Simulation summary

At the DFT (PBEsol) level, Ba2Mn3As2O2 (I4/mmm, No. 139) (remark: not the ground state) shows a mass density of 6.620 g/cm^3, a mean nearest-neighbour distance of 2.313 angstrom, a lattice parameter a of 3.907 angstrom, a unit-cell parameter c of 20.42 angstrom and a mean bond length between the Mn site and its 4 nearest neighbours of 2.235 angstrom. Experimentally, it has a = 4.248, c = 19.77 Å.